Simulation summary

| compound | symmetry | case | theory | remark | result | observed |
|---|---|---|---|---|---|---|
| ordered GaSb₀.₅P₀.₅ | P-4m2, No. 115 | - | PET-MAD-S 1.6 (machine-learned potential) | - | atomic volume 24.3 Å^3/atom | - |
| RbTlGe2Cl6 | R3 | - | hybrid DFT (HSE06) | - | frequency of the lowest Γ-point optical mode (negative values denote imaginary frequencies) 33.57 1/cm | - |
| Nb₂CuCS₂ | P3m1, No. 156 | -1.5% biaxial strain in the (11-20) plane | PBEsol+DMFT | - | largest screened d-shell local moment in the paramagnetic phase 0.071 μB; largest unscreened (instantaneous) d-shell local moment 1.673 μB; m*/m_band 1.066 | - |
| ZnLaSn | P4/nmm, No. 129 | on the lattice of MgLaSn | optB86b-vdW | - | theoretical band gap Eg 0.00 eV | - |
| CaLaCu₂As₂ | P-3m1, No. 164 | - | DFT (r2SCAN) | without LO-TO splitting | highest optical phonon frequency at Γ 230 1/cm | - |
| 8H-SiC | P63mc | at 2 GPa | DFT-PBEsol | without LO-TO splitting | highest optical phonon frequency at Γ 952 1/cm | SiC (3-layer polytype, F-43m) at ambient pressure: highest zone-centre phonon = 795 cm⁻¹ (Raman) |
| Ga₂GeTe | I-42d, No. 122 | - | optPBE-vdW | - | enthalpy of formation -0.21 eV atom⁻¹ | - |
| Heusler LiRhGa₂ | - | - | AM05 | - | enthalpy of formation -0.56 eV atom⁻¹ | - |
| anti-ThCr2Si2-type Er₂BiO₂ | I4/mmm, No. 139 | - | DFT (r2SCAN) | - | enthalpy of formation -2.58 eV atom⁻¹ | - |
| MoV₂S₆ | R-3, No. 148 | on the lattice of MoSn2S6 | rVV10+SOC | - | theoretical band gap Eg 0.00 eV | - |
| Al2S2IBr | Cm | +3.6% shear strain between [010] and [100] | DSH | - | theoretical band gap Eg 4.04 eV | - |
| SrLaAuS₃ | Cmcm, No. 63 | - | MS1 | - | effective mass of electrons 0.31 m_0 | - |